Calculated properties

Crystal	Symmetry	Case	Method	Average volume per atom [Å^3/atom]	experiment
tetragonal ScPt5Sb	P4/mmm	-	HSE06	17.2	-
monoclinic Hf2IrSi2	C2/m	-	r²SCAN	16.4	-
TiSeO5	C2/c	-	PET-OMat-S (machine-learned potential)	14.0	-
tetragonal CaPd2SiP	I4mm	-1% uniaxial deformation along [100]	r²SCAN	16.9	-
Ti2FeRuCo2Al2	P-4m2	-	GGA-PBEsol	12.3	-
orthorhombic Mg2PtPd3	Cmmm	biaxially strained by +1.5% in the (001) plane	GGA-PBEsol	15.3	-
trigonal Nb2Ti3V4	P-3m1	biaxially strained by +1% in the (0001) plane	GGA-PBEsol	15.3	-
triclinic C5H3ClN2O2	P1	at p = 2 GPa	r2SCAN+D3(BJ)	10.1	C5H3ClN2O2 (P1) at ambient pressure: volume 11.50 Å³/atom (100 K, diffraction)